Simulation summary

Calculations on UHf4N6 [Cmcm, No. 63] with r2SCAN yield an E_f of -1.88 eV per atom. With r2SCAN, we obtain for CuNi3O6 [P-1, No. 2] (remark: the magnetic order is undecided) a largest atomic magnetic moment of 0.79 μ_B, a J_s of 0.11 T and a magnitude of the spin polarization at the Fermi level of 100 %. Calculations on the (100) surface of AgMg2InS4 [Pmn21] with r2SCAN yield a γ_surf of 0.55 J/m². With r²SCAN+rVV10, we obtain for ZrSnO4 [P2/c, No. 13] an electron density-of-states effective mass of 1.50 m0, a density of states effective mass of holes m_dh of 4.42 m0, a minimum energy separation to the next conduction band for states near the CBM of 0.32 eV, a smallest principal value of the conduction-band effective mass tensor of 0.67 m0, an effective electron mass m_n* in the direction of largest mass of 1.59 m0 and an abs(E_c↑ − E_c↓) of 0.00 eV. With HSE06+D3, we obtain for InS [R3m] a calculated band gap E_g of 1.67 eV. Experiment gives InS (Pnnm) a band gap of 1.9 eV (single crystal, 300 K, optical measurements). With r2SCAN, we obtain for the (11-20) surface of Ba3SnN [P63/mmc] a γ_surf of 0.49 J/m². Calculations on VTc [Pm-3m, No. 221] with r2SCAN yield a magnetic moment per atom of 0.00 Bohr magnetons per atom. With r2SCAN, we obtain for the (10-13) facet of Ti2Rh3Cu [P-3m1, No. 164] a γ_surf of 2.34 J/m².